Computed values

## orthorhombic Cd3SeTe2 (Imm2), lattice fixed to that of Hg3SeTe2
DFT-PBE results
bulk modulus: 34 GPa

## Sc2GaN3 (Immm)
PET-MAD-S 1.6 (machine-learned potential) results
bulk modulus: 208 GPa

## orthorhombic Ti2TaVSi8 (C222)
PET-MAD-S 1.6 (machine-learned potential) results
bulk modulus: 150 GPa

## Cd3BeS3Se (R3m)
PET-OMAD-S (machine-learned potential) results
bulk modulus: 64 GPa

## trigonal BiI3 (P-31m)
PBE+D3(BJ) results
bulk modulus: 11 GPa
observed: BiI3 (trigonal layered R-3): bulk modulus 14 GPa (synchrotron XRD in diamond anvil cell)

## rhombohedral Fe2Co3Ni3 (R-3m)
SevenNet-0 (machine-learned potential) results
bulk modulus: 112 GPa

## Ti2MoWFe8 (P3m1)
PET-OMat-S (machine-learned potential) results
bulk modulus: 145 GPa

## orthorhombic In3P2As (Imm2)
DFT-PBEsol results
bulk modulus: 63 GPa

## cubic perovskite SrSnO3
DFT (LDA) results
bulk modulus: 174 GPa

## Pt2AgNiSi4 (Pm)
MACE-MPA-0 (machine-learned potential) results
bulk modulus: 137 GPa

## TaNbC (P2/m)
PET-OMat-S (machine-learned potential) results
bulk modulus: 222 GPa

## hexagonal YGaTl (P-62m)
SevenNet-l3i5 (machine-learned potential) results
bulk modulus: 67 GPa

## trigonal Cd2MgF6 (P-3m1)
DFT-PBEsol results
bulk modulus: 107 GPa

## rock-salt InN (Fm-3m)
DFT (LDA) results
bulk modulus: 189 GPa
observed: bulk modulus 170 GPa

## alpha-W
DFT-PBE results
bulk modulus: 311 GPa
observed: bulk modulus 310 GPa (soft)

## orthorhombic BaZrTe3 (Pnma)
DFT (r2SCAN) results
bulk modulus: 35 GPa

## trigonal ordered In0.75Ga0.25Te (P3m1)
PET-OMAD-S+D3(BJ) (machine-learned potential) results
bulk modulus: 31 GPa

## tetragonal BaCaMg2O4 (P4/mmm)
MACE-MPA-0 (machine-learned potential) results
bulk modulus: 88 GPa

## trigonal HgMg2STe2 (P3m1)
PET-OMat-S (machine-learned potential) results
bulk modulus: 38 GPa

## Na3AsS3 (R3c)
DFT-PBEsol results
bulk modulus: 24 GPa

## LiCu3O2 (R-3m)
DFT-PBEsol results
bulk modulus: 96 GPa

## hexagonal WC (P6_3mc)
DFT-PBE results
bulk modulus: 265 GPa
observed: WC (P-6m2): bulk modulus 383 GPa (ceramic, hot-pressed, 2.8 wt% W2C, about 1% porosity)

## tetragonal RbLaZr2O6 (P4/mmm)
SevenNet-l3i5 (machine-learned potential) results
bulk modulus: 153 GPa

## monoclinic WMo5N6 (C2/m)
DFT-PBEsol results
bulk modulus: 387 GPa